First-principles data

Compound  Space group  System  Method  Remark  Formation energy [eV atom⁻¹]  measured
Al3PAs2  Cc  -  PET-OMat-S (machine-learned potential)  -  -0.53  -
Mg2NiAs2O8  P2_1/c  -  PBE+U  -  -2.15  -
Bi2SeTe2  C2/m  -  PBE+D3(BJ)  -  -0.21  Bi2SeTe2 (R-3m): formation enthalpy -112 kJ/mol, or -0.232 eV/atom
GePb7  P-43m  -  GGA-PBE  -  0.27  -
YScAl2O6  P-3m1  -  revTPSS  doubtful: it includes the strain energy of another functional's geometry  -3.28  -
NaCaLaBr6  P312  -  PET-MAD-S 1.6 (machine-learned potential)  -  -2.27  -
InGaNSb  Pmm2  -  optB88-vdW  doubtful: it includes the strain energy of another functional's geometry  0.11  -
D019 Fe3Sn  P63/mmc  spins ferromagnetic  GGA-PBE  -  0.03  -
SiGe  Cm  -  GGA-PBEsol  doubtful: it includes the strain energy of another functional's geometry  0.02  -
TiSi3C4  P-4m2  -  MS2  doubtful: it includes the strain energy of another functional's geometry  -0.13  -
SbBN2  P3m1  -  PET-OMAD-S (machine-learned potential)  -  0.28  -
ε-Ag3Sn  Pmmn  -  MS2  doubtful: it includes the strain energy of another functional's geometry  -0.08  formation enthalpy -18.76 kJ/mol (298.15 K, solid-state EMF at 327-427 K)
Mg2CdZnO4  P4/mmm  -  GGA-PBE  -  -1.83  -
K2TaNbO6  Fm-3m  -  GGA-PBE  -  -2.61  -
TiTaCN  R3m  -  MACE-MPA-0 (machine-learned potential)  -  -1.14  -
Ta2S5  Pbam  -  MACE-MPA-0 (machine-learned potential)  -  -0.64  -
SiSn  Pmma  -  GGA-PBEsol  -  0.15  -
GaAl2F9  P4/mmm  -  GGA-PBEsol  -  -3.18  -
Cd2AsCl  P3m1  -  r²SCAN  doubtful: it includes the strain energy of another functional's geometry  -0.50  -
HgZnS2  P3m1  -  DFT-LDA  -  -0.58  -
c-ZrO2  -  -  DFT-LDA  -  -3.83  ZrO2 (phase not stated): formation enthalpy -1090 kJ/mol (298 K)
TaMoGeSi3  Amm2  -  GGA-PBE  -  -0.36  -
InBN2  P3m1  -  GGA-PBEsol  doubtful: it includes the strain energy of another functional's geometry  0.08  -
AlPO4  I-42m  -  DFT-LDA  doubtful: it includes the strain energy of another functional's geometry  -2.58  AlPO4 (phase not stated): formation enthalpy -1733.8 kJ/mol, or -2.9949 eV/atom (single crystal, 298 K)
AlGaN2  P3m1  -  PET-OMat-S (machine-learned potential)  -  -0.98  -
Cu2BiSbTe4  P21/m  -  r2SCAN+D3(BJ)  doubtful: it includes the strain energy of another functional's geometry  -0.10  -
Pb3ZrNb2O9  Cmmm  -  r²SCAN  -  -2.33  -
ZrGeSi2O8  Cmm2  -  RPBE  -  -2.18  -
Na4NiV2O6  C2/m  -  PBE+U  -  -1.75  -
PtCuAl3  P3m1  -  PET-OMAD-S (machine-learned potential)  -  -0.59  -
cubic GeTe  Fm-3m  -  r²SCAN  -  0.00  GeTe (R3m): formation enthalpy -7.8 kcal/mol (298 K)
CoPd  Pm-3m  -  GGA-PBE  -  0.19  -